We ran HSE06 on a neutral Se vacancy defect (next to 3 Pb and 3 Sn) in trigonal Pb$_3$Sn$_3$S$_4$Se$_2$ (space group P3m1) (calculated in a cell of 36 atoms) (remark: doubtful: the cells may differ in a second way, such as a distortion that only some of them made, so their differences needn't come from the stated change) and found that its theoretical largest energy gap near the Fermi level is 0.630 eV and its theoretical HOMO-LUMO gap is 0.630 eV.
When Te substituting for Se (site 1 of 4) in GeBi4Se7 (space group P-3m1) (1 in 21) is calculated with PBE0-1/3, the theoretical largest energy gap near the Fermi level is 1.951 eV and the theoretical HOMO-LUMO gap is 1.951 eV.
We ran HSE06 on trigonal SrMg$_2$H$_6$ (space group P$\bar{3}$1m) and found that its theoretical largest energy gap near the Fermi level is 3.987 eV and its theoretical HOMO-LUMO gap is 3.987 eV.
When a neutral Ga vacancy defect (5-fold site) in monoclinic YSc$_5$Ga$_2$N$_8$ (space group Cm) (calculated in a cell of 48 atoms) is calculated with r2SCAN+D3(BJ)+SOC, the theoretical largest energy gap near the Fermi level is 1.155 eV and the theoretical HOMO-LUMO gap is 0.000 eV.
We ran LDA on a substitutional Zn impurity at the In site in tetragonal CuInSiTe$_4$ (space group I$\bar{4}$) (1/5 substitution) and found that its theoretical largest energy gap near the Fermi level is 0.823 eV and its theoretical HOMO-LUMO gap is 0.000 eV.
When a substitutional Se impurity at the Hg site in wurtz-stannite Cu$_2$HgSiS$_4$ (1/4 substitution) is calculated with HSE06, the theoretical largest energy gap near the Fermi level is 1.090 eV and the theoretical HOMO-LUMO gap is 0.339 eV.
We ran HSE06 on tetragonal MgZnO$_2$ (space group P$\bar{4}$m2) and found that its theoretical largest energy gap near the Fermi level is 3.435 eV and its theoretical HOMO-LUMO gap is 3.435 eV. Experiment gives MgZnO2 (alloy, P63mc) a band gap of 4.5 eV (film).
We ran HISS on orthorhombic In$_2$Al$_2$PAs$_3$ (space group Pmm2) and found that its theoretical largest energy gap near the Fermi level is 2.157 eV and its theoretical HOMO-LUMO gap is 2.157 eV.
When MgGeP2 (space group I-42d) is calculated with HSE06, the theoretical largest energy gap near the Fermi level is 2.117 eV and the theoretical HOMO-LUMO gap is 2.117 eV. Experiment gives MgGeP2 (sphalerite, F-43m) a band gap of 2.0 eV.
When a neutral O vacancy defect (site 6 of 7) in monoclinic LiTiP$_2$O$_7$ (lithium titanium pyrophosphate) (space group P2$_1$) (calculated in a cell of 44 atoms) is calculated with HSE06 (remark: doubtful), the theoretical largest energy gap near the Fermi level is 3.044 eV.
We ran DD-r2SCANH on In7P3As4 (space group R3) and found that its theoretical largest energy gap near the Fermi level is 0.945 eV and its theoretical HOMO-LUMO gap is 0.945 eV.
We ran SCAN0 on Al2Te3 (space group I41md) and found that its theoretical largest energy gap near the Fermi level is 3.322 eV and its theoretical HOMO-LUMO gap is 3.322 eV. In experiments on Al2Te3 (phase not stated), the band gap is 2.4 eV.
When α-AgGaO2 (space group R-3m) is calculated with r2SCAN-L, the theoretical largest energy gap near the Fermi level is 0.898 eV and the theoretical HOMO-LUMO gap is 0.898 eV. As measured, AgGaO2 (R-3m) has a band gap of 2.5 eV (3-layer polytype, powder, diffuse reflectance).
We ran rev-vdW-DF2 on tetragonal Sr$_5$Cu$_2$O$_8$ (space group I4/mmm) and found that its theoretical largest energy gap near the Fermi level is 0.452 eV and its theoretical HOMO-LUMO gap is 0.452 eV.
We ran rVV10 on a substitutional Al impurity at the S site (site 2 of 3) in monoclinic TiS$_3$ (titanium trisulphide) (space group P2$_1$/m) (1/24 substitution) (remark: doubtful: the moment doesn't fit the electron count, so bands are partly filled on this k-mesh) and found that its theoretical largest energy gap near the Fermi level is 0.219 eV and its theoretical HOMO-LUMO gap is 0.000 eV. When undoped TiS3 (P21/m) is measured, the optical gap is 1.0 eV (rounded literature value).
We ran PBEsol on a substitutional Ca impurity at the Ba site in cubic Ba$_4$O$_3$ (space group P$\bar{4}$3m) (1/16 substitution) and found that its theoretical largest energy gap near the Fermi level is 0.937 eV and its theoretical HOMO-LUMO gap is 0.108 eV.
When CrGaB2O6 (space group R-3) is calculated with GW (G0W0@r2SCAN), the theoretical largest energy gap near the Fermi level is 5.338 eV and the theoretical HOMO-LUMO gap is 5.338 eV.
When a substitutional Sn impurity at the Ge site (6-fold site) in post-titanite CaGe$_2$O$_5$ (1/8 substitution) is calculated with B3PW91, the theoretical largest energy gap near the Fermi level is 4.943 eV and the theoretical HOMO-LUMO gap is 4.943 eV.
When orthorhombic Cd$_2$SeTe (space group Pmm2) is calculated with DD-PBE0, the theoretical largest energy gap near the Fermi level is 1.214 eV and the theoretical HOMO-LUMO gap is 1.214 eV.
We ran PBEsol on In substituting for Cd (site 1 of 3) in MgCd3SSe3 (space group Pm) (8.33% In) and found that its theoretical largest energy gap near the Fermi level is 0.972 eV and its theoretical HOMO-LUMO gap is 0.000 eV.
When a substitutional Mn impurity at the Zn site (site 1 of 2) in trigonal Cd$_3$ZnS$_4$ (space group P3m1) (1/6 substitution) is calculated with HSE06, the theoretical largest energy gap near the Fermi level is 2.273 eV, the theoretical HOMO-LUMO gap is 2.273 eV, the net spin magnetization integrated over the cell is 5 μ_B and the largest single-site spin moment (m$_{max}$) is 4.492 μ_B.
When rhombohedral MgNi$_4$O$_8$ (space group R$\bar{3}$m) is calculated with B3PW91 (remark: not the ground state), the theoretical largest energy gap near the Fermi level is 1.949 eV, the theoretical HOMO-LUMO gap is 1.949 eV and the largest single-site spin moment (m$_{max}$) is 1.690 μ_B.
We ran r²SCAN on a substitutional P impurity at the N site in rhombohedral CuNO$_3$ (cuprous nitrate) (space group R$\bar{3}$c) (1/8 substitution) and found that its theoretical largest energy gap near the Fermi level is 0.334 eV and its theoretical HOMO-LUMO gap is 0.334 eV.
We ran HSE06 on monoclinic BaBiBO$_4$ (barium bismuth oxyborate) (space group C2/m) and found that its theoretical largest energy gap near the Fermi level is 4.188 eV and its theoretical HOMO-LUMO gap is 4.188 eV.
When a substitutional Au impurity at the Mg site (site 2 of 2) in clinopyroxene magnesium metagermanate (x_Au = 25%) is calculated with BLYP (remark: doubtful), the theoretical largest energy gap near the Fermi level is 1.177 eV. Measurements on undoped MgGeO3 (Pbca) find an optical gap of 5.68 eV (polycrystal, 295 K, diffuse reflectance).
When In substituting for Ge in Na2GeHfSe4 (space group P2/m) (1 in 4) is calculated with HSE06, the theoretical largest energy gap near the Fermi level is 1.045 eV and the theoretical HOMO-LUMO gap is 0.000 eV.
We ran HSE06 on Li substituting for Cu in chalcopyrite CuGaS2 (space group I-42d) (1 in 10) and found that its theoretical largest energy gap near the Fermi level is 2.294 eV and its theoretical HOMO-LUMO gap is 2.294 eV. In the lab, undoped CuGaS2 (chalcopyrite, I-42d) shows a band gap of 2.43 eV.
When Au substituting for Mg (site 2 of 2) in Mg2Cd4SeTe5 (space group Pmm2) (1 in 4) is calculated with optB88-vdW (remark: doubtful: the cell isn't fully relaxed), the theoretical largest energy gap near the Fermi level is 0.462 eV and the theoretical HOMO-LUMO gap is 0.000 eV.
When a substitutional Bi impurity at the Zn site in wurtzite zinc telluride (space group P6$_3$mc) (1/18 substitution) is calculated with TASK, the theoretical largest energy gap near the Fermi level is 1.568 eV and the theoretical HOMO-LUMO gap is 0.000 eV. Experiment gives ZnTe (P63mc) a band gap of 2.3 eV (nanostructure, micro-photoluminescence of single nanowires at room temperature).
When a neutral H vacancy defect (site 2 of 4) in triclinic H$_4$MnPO$_5$F (space group P$\bar{1}$) (calculated in a cell of 24 atoms) is calculated with rVV10, the theoretical largest energy gap near the Fermi level is 0.571 eV and the theoretical HOMO-LUMO gap is 0.388 eV.
We ran HSE06 on a neutral Ga antisite on the P site (site 1 of 2) in monoclinic Ga$_4$P$_2$AsSb (space group Pm) (calculated in a cell of 32 atoms) and found that its theoretical largest energy gap near the Fermi level is 0.203 eV and its theoretical HOMO-LUMO gap is 0.000 eV.
We ran r2SCAN+rVV10 on a neutral Mg antisite on the Zr site in cubic MgZrRhIn (space group F$\bar{4}$3m) (calculated in a cell of 32 atoms) (remark: doubtful: the moment doesn't fit the electron count, so bands are partly filled on this k-mesh) and found that its theoretical largest energy gap near the Fermi level is 0.413 eV and its theoretical HOMO-LUMO gap is 0.000 eV.